Computed values

LDA gives trigonal Br6 Ca1 Cs1 Sb1 (P312, no. 149) an elastic stiffness coefficient c13 of 9.87 GPa, an elastic stiffness coefficient c33 of 5.41 GPa, an elastic stiffness coefficient c44 of 6.52 GPa, a ν (Hill average) of 0.349, a longitudinal acoustic velocity (polycrystalline average) of 1.833 km s⁻¹ and a shear sound speed (polycrystalline) of 0.883 km s⁻¹.

HSE06 gives monoclinic Ge2 Hg2 P3 Sb1 (C2, no. 5) (lattice parameters set to Hg₂Ge₂P₃As values) a theoretical minimum direct energy gap of 0.601 eV.

HSEsol gives orthorhombic Co1 In2 Ir3 Zr2 (C222, no. 21) a V/N of 16 Å³ per atom.

HSE06 gives CuInTe2 (R3m) a DOS within ~0.2 eV of E_F of 0.024 states/eV per atom.

PBEsol gives hexagonal Lu1 Na1 O2 (P6₃/mmc, no. 194) (uniaxial [1-100] strain of +1%) a softest optical mode frequency at q = 0 (negative if unstable) of 31.21 1/cm, an orientationally averaged electronic relative permittivity ε_r,∞ of 3.731 and a static refractive index n(0) averaged over directions of 1.932.

LDA gives monoclinic As1 Co2 S2 Sb1 (P2₁, no. 4) (uniaxial [001] strain of +2%) a V/N of 15 Å³ per atom.

PBEsol gives monoclinic Cs2 Mg2 S4 Sr1 (C2/m, no. 12) (+1.6% biaxial (001) strain at constant perpendicular cell length) a theoretical E_g of 2.6 eV.

TASK gives monoclinic Cl4 In2 Na1 Tl1 (P2/m, no. 10) a theoretical minimum direct energy gap of 3.003 eV.

r2SCAN predicts that FrLi3S2 (P-3m1) (remark: without LO-TO splitting) has a highest optical phonon frequency at Γ of 666 1/cm.

HSE06 predicts that orthorhombic Cr1 Hf2 N2 Zr1 (Amm2, no. 38) has a DOS within ~0.4 eV of E_F of 0.399 states/eV per atom, a spin polarisation near the Fermi level of 14.13 % and a highest spin moment of any atom of 2.782 Bohr magnetons.

r2SCAN predicts that Ac2NTeI (C2/m) has an orientationally averaged electronic relative permittivity ε_r,∞ of 5.767 and a static refractive index n(0) averaged over directions of 2.401.

HSE06 gives tetragonal Cd2 Hg1 S4 Zn1 (P-4m2, no. 115) a theoretical minimum direct energy gap of 1.775 eV.

HSE06 gives NiAuSn4 (P4/mmm) a softest optical mode frequency at q = 0 (negative if unstable) of 48.91 1/cm.

r²SCAN+D3(BJ)-ATM predicts that α-PbO2-type GeO2 (Pbcn) has a total (electronic + ionic) dielectric constant of 13. When GeO2 (P42/mnm) is measured, the static permittivity is 14.5 (single crystal, in the basal plane, infrared reflectance).

PBEsol gives orthorhombic S1 Se2 Te1 Zn4 (Cmmm, no. 65) a softest optical mode frequency at q = 0 (negative if unstable) of -65.74 1/cm.

PBEsol predicts that tetragonal Al1 As1 In2 Sb2 (I-4m2, no. 119) (+3% (001) biaxial strain) has a softest optical mode frequency at q = 0 (negative if unstable) of 45.02 1/cm, a mean phonon thermal conductivity κ_ph at a temperature of 300 K of 11.42 W/m·K, a 300 K lattice thermal conductivity (LTC) transverse to the c axis of 12.83 W/m·K and an average lattice thermal conductivity of the isotopically pure crystal at 300 K of 11.48 W/m·K.